DFT results

Within HSE06, HfTaS2Se2 in Cm is found to have a computed bandgap energy of 0.0 eV.
Nb2Ir2SiGe in P-6m2 was studied in N12-SX, where its computed bandgap energy equals 0.0 eV.
CsAlBiH in P3m1 was studied in HSE06, where its computed bandgap energy equals 1.1 eV.
NaCl-type InP was studied in HSE12, where its computed bandgap energy equals 0.0 eV. As measured, InP (F-43m) has a band gap of 1.35 eV (300 K).
Within PBEsol, W4Ir2PtAg in Pmm2 is found to have a computed bandgap energy of 0.0 eV.
Within SCAN+rVV10, chalcopyrite ZnSnAs2 in I-42d (remark: doubtful: the gap is so narrow that the bands may be crossed or inverted) is found to have a computed bandgap energy of 0.1 eV. Experimentally, ZnSnAs2 (I-42d) has a band gap of 0.75 eV.
Within r2SCAN+rVV10, Pd2NiPtSi2 in P-4m2 (1 + 1 superlattice) is found to have a computed bandgap energy of 0.0 eV.
FeCo2Zn in Fm-3m was studied in HISS, where its computed bandgap energy equals 0.0 eV.
Within WC+SOC, zinc-blende GeC is found to have a computed bandgap energy of 1.5 eV.
ZrWSe4 in R3m (1 + 1 superlattice) was studied in TM, where its computed bandgap energy equals 0.0 eV.
Hf3Au in P4/mmm was studied in SCAN, where its computed bandgap energy equals 0.0 eV.
Within DD-r2SCANH, RbCsKCu3P2 in R3m (1 + 1 superlattice) is found to have a computed bandgap energy of 2.5 eV.